Computed values

formula & symmetry & case & experimental value & theory & remark & result \\
\hline
chalcopyrite copper aluminium disulphide & - & - & volume = 18.38 Å³/atom (diffraction) & r2SCAN & - & volume 18.3 Å³ per atom \\
antiperovskite Co$_{3}$MgC & Pm$\bar{3}$m, cubic & - & - & r2SCAN & - & volume 10.7 Å³ per atom \\
TiRbCl$_{3}$ & R$\bar{3}$c, rhombohedral & - & TiRbCl3 (phase not stated): formation enthalpy = -246.6 kcal/mol & r2SCAN+U+rVV10 & - & energy of formation -2.06 eV per atom \\
GaCs$_{2}$IO$_{6}$ & P$\bar{3}$m1, trigonal & - & - & r2SCAN+rVV10 & - & energy of formation -1.34 eV per atom \\
MgCaGe & Pnma, orthorhombic & - & - & r2SCAN & - & bulk modulus 51 GPa \\
Ba2Fe2O5 & Imma & - & - & r2SCAN+U & - & energy of formation -2.34 eV per atom \\
MgNi3C & Pm-3m & - & - & PBE & - & volume 11.1 Å³ per atom \\
VMnCs$_{2}$F$_{6}$ & Fm$\bar{3}$m, cubic & - & - & r2SCAN+U & the magnetic order is undecided & largest atomic moment 4.31 μB; magnetisation 0.15 T; lead of parallel spins over the best other order 0.0 meV per magnetic atom \\
SrRh2Pt3Si3 & Cmcm & - & - & r2SCAN & - & density 10.37 g/cm³; cohesive energy 5.72 eV/atom; states at Fermi level 0.36 per eV per atom \\
GdLuCu₂Se₄ & P2₁/m & - & - & r2SCAN+rVV10 & - & volume 22.8 Å³ per atom \\
orthorhombic potassium metaniobate & - & - & volume = 12.94 Å³/atom (diffraction) & r2SCAN+rVV10 & - & volume 12.9 Å³ per atom \\
SnNi$_{2}$Sc$_{2}$Te & R3m, rhombohedral & - & - & PBE & - & calculated least direct gap 0.67 eV \\
sodium hexafluorophosphate & P312, trigonal & - & - & HSE06 & - & calculated least direct gap 10.13 eV \\
Rh$_{3}$ScC & Pm$\bar{3}$m, cubic & - & - & r2SCAN & - & energy of formation -0.55 eV per atom \\
PdSe$_{2}$I$_{6}$ & P$\bar{1}$, triclinic & - & - & r2SCAN+rVV10 & - & lattice energy 208.2 kJ/mol \\
Lu$_{2}$YbO$_{4}$ & Fd$\bar{3}$m, cubic & - & - & r2SCAN & - & net moment 0.00 μB per atom \\
Cs2AuInI6 & I4/mmm & - & - & r2SCAN+rVV10 & - & volume 42.1 Å³ per atom \\
cobalt sulfoantimonide & Pca2$_{1}$, orthorhombic & - & CoSbS (Pbca): band gap = 0.69 eV (undoped, from high-temperature resistivity, Arrhenius fit of resistivity) & HSE06 & - & calculated least direct gap 1.51 eV \\
LiCrGe2O6 & R3 & - & LiCrGe2O6 (monoclinic pyroxene, low-temperature, P21/c): ordered moment = 2.33 μB (powder, for Cr, neutron diffraction) & r2SCAN & - & largest atomic moment 2.39 μB; magnetisation 0.00 T; lead of parallel spins over the best other order -3.7 meV per magnetic atom \\
disilicon dinitride oxide & Pbca, orthorhombic & - & Si2ON2 (sinoite, Cmc21): density = 2.84 g/cm³ & PBE & - & density 2.83 g/cm³; energy above competing phases 17 meV/atom; cohesive energy 6.15 eV/atom \\
Mo$_{4}$WB$_{3}$ & I4/mcm, tetragonal & - & - & PBE & - & bulk modulus 300 GPa \\
TaBaS$_{3}$ & P6$_{3}$/mmc, hexagonal & - & - & r2SCAN+rVV10 & - & net moment 0.00 μB per atom \\
distrontium copper trioxide & Pmmm, orthorhombic & - & Sr2CuO3 (orthorhombic chain cuprate, Immm): ordered moment = 0.06 μB (single crystal, for Cu, muon spin rotation and neutron diffraction) & r2SCAN & - & largest atomic moment 0.47 μB; magnetisation 0.00 T; lead of parallel spins over the best other order -79 meV per magnetic atom \\
Bi2SeS2 & Pnma & - & - & r2SCAN+rVV10 & - & volume 26.6 Å³ per atom \\
aluminum monophosphide & Aem2, orthorhombic & - & AlP (cubic, F-43m): smallest direct gap = 3.6 eV (4.2 K, at Γ point) & HSE06 & - & calculated least direct gap 3.22 eV \\
BeNiFe$_{3}$Si$_{3}$ & R3, rhombohedral & no spin & - & r2SCAN & - & bulk modulus 229 GPa \\
bismuth oxyselenide & R$\bar{3}$, rhombohedral & - & - & r2SCAN+D4 & - & net moment 0.00 μB per atom \\
Li$_{5}$PO & Cmc2$_{1}$, orthorhombic & - & - & HSE06 & - & calculated band gap 2.44 eV \\
V$_{3}$Zr$_{2}$Si$_{4}$ & P2$_{1}$/c, monoclinic & - & - & r2SCAN & - & energy of formation -0.83 eV per atom \\
Na2Ni3O6 & C2/m & - & - & r2SCAN+U & - & calculated least direct gap 1.00 eV \\
NaAg(OH)2 & C2/m & - & - & HSE06 & - & energy above competing phases 7 meV/atom \\
FePbO$_{4}$ & P2/c, monoclinic & - & - & r2SCAN+U & - & net moment 0.00 μB per atom \\